When the (010) surface plane of NiPtGeSi (P2₁/m) (3.5 Å slab) is calculated with r²SCAN, the work function is 4.61 eV.
When InBP₂ (P3m1) is calculated with r²SCAN, the average volume per atom is 18.1 Å^3/atom.
When Ga₂NP (P3m1) is calculated with PBE+D3(BJ), the density of states within about 0.2 eV of the Fermi energy is 0.079 states/eV per atom.
When a neutral copper interstitial (Cuᵢ) in TiZr₂HfO₈ (I-4) (24-atom supercell) is calculated with PBEsol, the displacement d_max of the most displaced host atom is 0.228 Å.
We ran LDA on the (010) surface plane of WGeSi (Fmm2) (20.9 Å slab) (remark: doubtful: it includes the strain energy of another functional's geometry) and found that its surface formation energy is 2.28 J m⁻².
We ran PBE on the (10-10) surface plane of Sn₂AuPd (P-3m1) (7.3 Å slab) and found that its work function is 4.11 eV.
When a neutral Fe vacancy in epsilon-FeSi (P213) (32-atom cell) is calculated with PBE, the total spin moment per cell is 2 μB and the max. atomic spin moment m_s is 0.622 μB.
We ran PBEsol on the (11-20) surface plane of InScN₂ (P3m1) (7.1 Å slab) and found that its VBM depth below vacuum is 4.65 eV.
When MgSe₂O₅ (Pbcn) is calculated with PBEsol, the cell parameter a is 6.839 Å, the lattice parameter b is 10.39 Å and the c lattice constant is 6.000 Å.
We ran r²SCAN on the (110) surface plane of Sr₂SeS (P4/mmm) (9.3 Å slab) and found that its VBM depth below vacuum is 4.72 eV.
We ran r²SCAN on the (110) surface plane of CaSrTe₂ (P4/mmm) (9.7 Å slab) and found that its average nearest-neighbour interatomic distance is 3.216 Å, its slab thickness between the outermost nuclei is 6.800 Å and its min. internuclear distance is 3.098 Å.
We ran LDA on the (010) surface plane of Mo₄W (Fmmm) (8.8 Å slab) and found that its work function is 4.93 eV.
When tetragonal SrSi₂ is calculated with PBEsol, the density of states within about 0.4 eV of the Fermi energy is 0.292 states/eV per atom.
When a neutral Li interstitial in Mg3Sb2 (P-3m1) (45-atom cell) is calculated with PBEsol, the calculated energy gap between occupied and unoccupied states is 0.000 eV.
Experiment gives undoped SrSe (Fm-3m) a band gap of 3.81 eV (single crystal, optical spectra). When selenium-site chlorine (Cl_Se) in rock-salt SrSe (substituted fraction x = 1/16) is calculated with LDA, the calculated widest band gap in the vicinity of the Fermi level is 1.940 eV and the calculated energy gap between occupied and unoccupied states is 0.000 eV.
When the (111) surface of pyrite-type MgTe2 (Pa-3) (8.2 Å film) is calculated with PBE, the work function is 4.78 eV.